First-principles data

compound, symmetry, system, theory, remark, result, measured
Na2InGaH4, Amm2, +1.6% uniaxial strain along [001], DFT-HSE06, -, calculated direct band gap 1.488 eV; strain energy 0.483 meV atom⁻¹; applied uniaxial stress (σ > 0 for tension) 0.581 GPa, -
ordered In0.5Ga0.5P0.75As0.25, "R3m, rhombohedral", -, DFT-PBEsol, -, calculated direct band gap 0.208 eV, -
tellurium disulfide, "P-3m1, trigonal", -, LDA (VWN), doubtful: the gap is so narrow that the bands may be crossed or inverted, calculated direct band gap 0.328 eV, -
LiYPdGe, "F-43m, cubic", on the lattice of LiYPdSn, DFT-PBEsol, -, calculated direct band gap 0.725 eV, -
tetragonal scheelite bismuth orthovanadate, -, -1% biaxial strain in the (001) plane, evGW@r²SCAN, -, calculated direct band gap 4.155 eV, -
LuAgSSe, "R-3m, rhombohedral", +3% biaxial strain in the (11-20) plane, DFT-HSE06, -, calculated direct band gap 2.187 eV, -
NaAu2Cl3, "I4/mmm, tetragonal", -, HSEsol, -, calculated direct band gap 3.205 eV, -
Ti3S4Se2, "P3m1, trigonal", on the lattice of Hf3S4Se2, HSE06+D3(BJ), -, calculated direct band gap 0.711 eV, -
ordered Sc0.75In0.25N, "P4/mmm, tetragonal", "+1.5% uniaxial strain along [001], other dimensions held", DFT-HSE06, -, calculated direct band gap 1.410 eV, -
ordered In0.25Ga0.5Al0.25As, "Pmm2, orthorhombic", +1.6% biaxial strain in the (001) plane, DFT (LDA), -, calculated direct band gap 0.152 eV, -
AgCuIn2Se4, "I-4, tetragonal", +4.5% shear strain between [001] and [100], DFT-HSE06, -, calculated direct band gap 0.787 eV; strain energy 4.541 meV atom⁻¹; τ 1.220 GPa, "AgCuIn2Se4 (alloy, I-42d): band gap 1.14 eV (film, optical absorption)"
magnesium sulphate, "Pmn21, orthorhombic", on the lattice of CdSO4, DFT-HSE06, -, calculated direct band gap 7.033 eV, -
yttrium sesquiselenide, "Fddd, orthorhombic", -, DFT-HSE06, -, calculated direct band gap 2.211 eV, -
BaGeAs2O8, "C2/m, monoclinic", "+1% biaxial strain in the (001) plane, other dimensions held", DFT-HSE06, -, calculated direct band gap 5.149 eV; strain energy 1.904 meV atom⁻¹; mean in-plane stress (negative in compression) 2.115 GPa, -
ordered Mg0.75Cd0.25O, "Pmm2, orthorhombic", -, DFT-HSE06, -, calculated direct band gap 3.693 eV, -
beryllium telluride, "F-43m, cubic", -0.5% uniaxial strain along [001], LDA+SOC, -, calculated direct band gap 3.228 eV, "unstrained BeTe (zinc blende, F-43m): smallest direct gap 4.1 eV (300 K, optical reflection)"
cesium silver indium chloride double perovskite, "Fm-3m, cubic", -, DFT-r2SCAN, -, calculated direct band gap 1.561 eV, -
CsCu2BiCl6, "R-3, rhombohedral", "-3% uniaxial strain along [0001], other dimensions held", RS-DDH, -, calculated direct band gap 4.654 eV, -
PbHgSSe, "P63mc, hexagonal", at 1 GPa, RS-DDH, -, calculated direct band gap 1.408 eV, -
arsenic(III) selenide, "C2/m, monoclinic", "+3% uniaxial strain along [100], other dimensions held", HSE06+D3(BJ), -, calculated direct band gap 1.111 eV; strain energy 3.038 meV atom⁻¹; applied uniaxial stress (σ > 0 for tension) 1.264 GPa, "unstrained As2Se3 (phase not stated): smallest direct gap 2.2 eV (single crystal, optical absorption and photoconduction)"
CuC2N3, Cmcm, +2% biaxial strain in the (001) plane, HSE06+D3, -, calculated direct band gap 4.196 eV, -
TiSi3O8, "P2/m, monoclinic", -, r²SCANh, -, calculated direct band gap 2.479 eV, -
Ag2HgSnS3Se, Cm, +2% uniaxial strain along [010], PBE0-1/3, -, calculated direct band gap 1.977 eV, -
Rb3NbSe4, "I-43m, cubic", -, DFT-HSE06, -, calculated direct band gap 2.704 eV; reciprocal of the direction-averaged inverse hole effective mass 1.244 m_e, -
Ge2N2O, "Imm2, orthorhombic", +0.8% biaxial strain in the (001) plane, DFT-HSE06, -, calculated direct band gap 4.481 eV, -
Sr2PbS3, "P-3m1, trigonal", -, HISS, -, calculated direct band gap 3.080 eV, -
KRbAg2O4, Amm2, at 7.5 GPa, TASK, -, calculated direct band gap 1.664 eV, -
Cd3Be3Se4Te2, P3m1, -, TM, -, calculated direct band gap 0.519 eV, -
Li5CuO4, C2/m, -, mBJ, -, calculated direct band gap 2.500 eV, -
K2InBr5, "C2, monoclinic", -, optB88-vdW, -, calculated direct band gap 2.740 eV, -
BaSrCaB2O6, "Cm, monoclinic", -, HISS, -, calculated direct band gap 6.556 eV, -
CdB2TiO6, "R-3, rhombohedral", -, GAM, -, calculated direct band gap 2.814 eV, -